With DFT (r2SCAN), we obtain for strontium zirconium niobium oxide (Sr₂ZrNbO₆) [P4/mmm, no. 123] (at 16 GPa) a cell parameter a of 3.989 Å, a unit-cell edge length c of 7.994 Å, a density of 5.945 g/cm3, a mean distance to the closest neighbouring atom of 2.149 Å, a min. O–1NN distance of 1.962 Å and a longest O–neighbour distance in the first coordination sphere of 2.035 Å.

Calculations on In2GaP2Sb [P3m1] with DFT (r2SCAN) yield a CBM effective mass of 0.05 m_0.

Calculations on ordered InAl₀.₅Ga₀.₅O₃ [R3, no. 146] (under biaxial strain of +1% in the (0001) plane) with HSE06@PBE yield a computed minimum direct band gap of 3.667 eV.

With DFT (PBEsol), we obtain for CaZn2Sb2 [P-3m1] (at 2 GPa) a cell volume per atom of 23.9 Å³/atom. Experiment gives CaZn2Sb2 (P-3m1) at ambient pressure a volume of 25.50 Å³/atom (diffraction).

Calculations on In₂Al₂As₃Bi [R3m, no. 160] with SevenNet-0 (machine-learned potential) yield a shear modulus (VRH average) of 15.73 GPa, a Young's modulus (Voigt–Reuss–Hill average) of 42.43 GPa, a C11 of 66.22 GPa, a C12 of 33.35 GPa, a C13 of 36.54 GPa and a C33 of 76.92 GPa.

Calculations on manganese vanadium silicide (MnVSi₂) [P2₁, no. 4] with MACE-MPA-0 (machine-learned potential) yield a shear modulus (VRH average) of 77.21 GPa and a Young's modulus (Voigt–Reuss–Hill average) of 196.0 GPa.

With DFT (r2SCAN), we obtain for NdRh3C [Pm-3m] (+1.5% biaxial strain in the (001) plane, other dimensions held) (remark: doubtful) an electronic density of states near the Fermi level (within about 0.2 eV) of 0.159 states/eV per atom.

With HSE06@PBE, we obtain for wurtzite gallium(III) phosphide (+0.5% uniaxial deformation along [112̄0]) a computed energy band gap of 2.11 eV. As measured, GaP (wurtzite, P63mc) has a band gap of 2.13 eV (nanostructure, 4 K).

Calculations on lithium hafnium tungsten oxide (Li₂HfWO₆) [R3, no. 146] (-4.5% uniaxial deformation along [0001]) with HSE06@PBE yield a computed energy band gap of 4.92 eV.

With HSE06@PBE, we obtain for KGaCl2Br2 [C2/m] (on the lattice of TlGaCl2Br2) a computed minimum direct band gap of 2.755 eV.

Calculations on ordered AlP₀.₅As₀.₅ [P3m1, no. 156] (under biaxial strain of +1% in the (0001) plane) with HSE06@PBE yield a computed minimum direct band gap of 2.444 eV.

Calculations on HfTi2SiO8 [C2/m] (+1% biaxial strain in the (001) plane) with DFT (PBE) yield a cell parameter a of 9.151 Å, a b of 6.046 Å, a unit-cell edge length c of 4.569 Å, a density of 5.654 g/cm3, a mean distance to the closest neighbouring atom of 1.888 Å and a min. Si–1NN distance of 1.798 Å.